First-principles data

r²SCAN+rVV10 gives TlYTe4 (I4/mcm) an energy of formation of -0.8 eV per atom.
r²SCAN+rVV10 gives ordered Hg0.5Cd0.5SnP2 (I-4, No. 82) an energy of formation of -0.1 eV per atom.
r²SCAN+D4 predicts that astatine monobromide (Cmc21, No. 36) has an energy of formation of -0.1 eV per atom.
DFT (r2SCAN) gives LiScNiSi (F-43m, No. 216) an energy of formation of -0.7 eV per atom.
DFT (r2SCAN) predicts that magnesium tetraboride (Pnma, No. 62) has an energy of formation of -0.2 eV per atom. Experimentally, it has a formation enthalpy of -25.1 kcal/mol (298 K, high-temperature equilibrium).
r²SCAN+rVV10 gives In2Al2GeTe4 (C2, No. 5) an energy of formation of -0.4 eV per atom.
r²SCAN+rVV10 gives Nb2SiTe4 (P21/c, No. 14) an energy of formation of -0.6 eV per atom.
DFT (r2SCAN) predicts that MoTcSi (Pnma, No. 62) has an energy of formation of -0.2 eV per atom.
r²SCAN+rVV10 gives U8VMo2Tc (Pmmm, No. 47) an energy of formation of 0.0 eV per atom.
DFT (r2SCAN) predicts that Hf4Ru7As6 (P21/m) has an energy of formation of -0.6 eV per atom.
DFT (r2SCAN) predicts that Ba2Sn17 (Fd-3m, No. 227) has an energy of formation of -0.1 eV per atom.
DFT (r2SCAN) gives TiMn20Si7 (R-3, No. 148) an energy of formation of -0.2 eV per atom.
DFT (r2SCAN) gives molybdenum trioxide (P-1, No. 2) an energy of formation of -2.1 eV per atom. Experiment gives MoO3 (Pnma) a formation enthalpy of -745.3 kJ/mol (298 K, Kubaschewski thermochemical tables).
hybrid DFT (HSE06) gives Sb4B2O9 (P21212, No. 18) an energy of formation of -1.7 eV per atom.
r²SCAN+U predicts that La3YCr4O16 (P-4m2, No. 115) has an energy of formation of -2.8 eV per atom.
DFT (r2SCAN) gives TlSrMg3V3O12 (C2/c, No. 15) an energy of formation of -2.8 eV per atom.
r²SCAN+U predicts that YNi4In3O14 (R-3m, No. 166) has an energy of formation of -1.5 eV per atom.
DFT (r2SCAN) predicts that Nb8InSb (P4/m, No. 83) has an energy of formation of -0.1 eV per atom.
r²SCAN+rVV10 predicts that La3Ag (P4/mmm) has an energy of formation of -0.1 eV per atom.
DFT (r2SCAN) predicts that ZnSc8Ti9N18 (C2/m, No. 12) has an energy of formation of -1.9 eV per atom.
DFT (r2SCAN) gives GdYH2O2 (P-4m2) an energy of formation of -2.5 eV per atom.
DFT (r2SCAN) gives Hf2Ti2Al3 (P6/mmm, No. 191) an energy of formation of -0.5 eV per atom.
DFT (r2SCAN) gives Zr4BeB7 (Cmm2, No. 35) an energy of formation of -1.0 eV per atom.
r²SCAN+rVV10 gives YSc4O (Cmcm) an energy of formation of -1.0 eV per atom.